First-principles data

According to LDA, MoSbBr (space group P-6m2) has a V/N of 21.4 A^3/atom.

At the LDA level, MoReS₄ (space group Pmma) shows a calculated VBM–CBM gap of 0.00 eV.

At the LDA level, cubic LaTiO3 (space group Pm-3m) (on the lattice of InTiO3) shows a D(E) averaged from about 0.2 eV below to about 0.2 eV above EF of 0.402 states/eV per atom.

According to PET-MAD-S 1.6 (machine-learned potential), Zn₃STe₂ (space group I4/mmm) has a lowest zone-center optical phonon frequency (negative if imaginary) of -131.8 cm⁻¹.

At the PBE level, Ba₂TiNbO₆ (space group P4/mmm) shows a lattice parameter a of 4.076 Å, a lattice parameter c of 8.145 Å, a volumetric mass density of 6.275 g/cc, a mean nearest-neighbor separation of 2.194 Å, a minimum distance from Nb to its nearest neighbors of 2.034 Å and a longest Nb–neighbour distance in the first coordination sphere of 2.038 Å.

At the PBE level, A-type Y₂O₃ (space group P3̄m1) (remark: without LO-TO splitting) shows a highest Γ-point phonon frequency of 485 cm⁻¹. In experiments on Y2O3 (Ia-3), the highest zone-centre phonon is 592 cm⁻¹ (powder, Raman).

At the PBEsol level, CuO (space group P6₃/mmc) (2.5 GPa) shows a volumetric mass density of 5.641 g/cc and a shortest interatomic distance involving Cu of 1.828 Å. Experiment gives CuO (C2/c) at ambient pressure a density of 6.569 g/cm³ (298 K).

According to PET-OMat-S (machine-learned potential), Zr₃Al₃C₅ (space group P6₃/mmc) ((101̄0)-plane biaxial strain: -4.5%, cell clamped out of plane) has a strain energy of 80.35 meV per atom and an average in-plane stress (tensile positive) of -25.75 GPa.

At the GFN1-xTB (tight binding) level, Ga₃SbN₄ (space group Amm2) (remark: doubtful: it relaxed to a cell whose proportions differ from the given one's by over 8%) shows a Voigt–Reuss–Hill shear modulus of 39.01 GPa, a polycrystalline Young's modulus (Hill) of 102.9 GPa, a Poisson's ratio from the Hill-averaged bulk and shear moduli of 0.319, a longitudinal wave speed cL in a polycrystal of 4.922 km s⁻¹, a polycrystalline shear wave velocity of 2.538 km s⁻¹ and a θD^el of 357.4 K.

According to PBE, hcp Pt (space group P6₃/mmc) has a lattice parameter a of 2.761 Å, a lattice parameter c of 4.764 Å, a volumetric mass density of 20.59 g/cc and a mean nearest-neighbor separation of 2.761 Å. As measured, Pt (native platinum, Fm-3m) has a density of 21.45 g/cm³.

According to SevenNet-0 (machine-learned potential), Fe₂Co₃Au₃ (space group P4̄m2) (remark: without LO-TO splitting) has a highest Γ-point phonon frequency of 204 cm⁻¹.

At the SevenNet-l3i5 (machine-learned potential) level, GeSi3 (space group Pmn21) (-1.5% biaxial strain in the (010) plane) (remark: without LO-TO splitting) shows a highest Γ-point phonon frequency of 457 cm⁻¹. Measurements on Si0.75Ge0.25 (diamond-type random alloy, Fd-3m) find a highest zone-centre phonon of 502 cm⁻¹ (film, 300 K, Raman scattering).

At the PBEsol level, Sn₅Ge₃Si₄ (space group P3m1) shows a calculated VBM–CBM gap of 0.00 eV.

According to PBE, NaZnHCl₂ (space group Pmmm) (5 GPa) has a V/N of 15.9 A^3/atom.

At the PBE level, ZrGeSi₄N₈ (space group Pm) ((001) biaxial strain, ε = -1.2%) shows a conduction-band effective mass of 0.82 m_0.

According to HSE06@PBE, Al8Se5S3 (space group Pm) (+0.8% biaxial strain in the (001) plane) has a calculated minimum direct band gap of 1.839 eV.